* La2CoTiS5 [Pnma]: r2SCAN+rVV10 maximum local magnetic moment 1.53 μ_B, volume magnetization μ0M 0.00 T
* HfTaMoSe6 [C2]: r2SCAN+rVV10 maximum local magnetic moment 0.32 μ_B
* Zr2S5 [C2/m]: r2SCAN+rVV10 calculated density 3.76 g/cm^3, decomposition energy (negative if stable) 23 meV atom⁻¹, cohesive energy 5.48 eV per atom [lab value: Zr2S5 (phase not stated): density = 4.1 g/cm³]
* Zr2Rh3Si4 [Cmce], (001) surface: r2SCAN surface energy γ 2.03 J/m^2
* V2NiCu [Ama2]: r2SCAN atomic volume 12.2 A^3/atom
* LaSn3Si3 [P4/nmm]: r2SCAN atomic volume 23.5 A^3/atom
* Fe3TeI4 [P213]: r2SCAN+U+rVV10 formation energy from the elements -0.24 eV per atom
* Co6PdPt [P-6m2]: r2SCAN maximum local magnetic moment 2.05 μ_B, volume magnetization μ0M 1.46 T, magnitude of the spin polarization at the Fermi level 38 %, lowest energy among non-FM spin configurations, referenced to FM 97 meV per magnetic atom
* CuIrO2 [Pmmm]: r2SCAN atomic volume 11.5 A^3/atom
* MnP-type FeAs [Pnma]: r2SCAN bulk modulus B 95 GPa [lab value: bulk modulus = 113.5 GPa (orthorhombic MnP-type, powder, 300 K, x-ray diffraction in diamond anvil cell)]
* ZnFeInO4 [P21/c]: r2SCAN+U maximum local magnetic moment 3.83 μ_B, lowest energy among non-FM spin configurations, referenced to FM -120 meV per magnetic atom
* GeIr2O6 [Pbcn]: r2SCAN maximum local magnetic moment 0.25 μ_B, volume magnetization μ0M 0.00 T, magnitude of the spin polarization at the Fermi level 0.00 %, lowest energy among non-FM spin configurations, referenced to FM -10 meV per magnetic atom
* Ac2FeAlO6 [R-3]: r2SCAN+U calculated density 8.69 g/cm^3, decomposition energy (negative if stable) 13 meV atom⁻¹
* CoWBO6 [C2]: r2SCAN+U decomposition energy (negative if stable) 79 meV atom⁻¹
* CaNi5N4 [P4/m]: r2SCAN atomic volume 11.8 A^3/atom
* MgNi2Al [Fm-3m]: PBEsol formation energy from the elements -0.40 eV per atom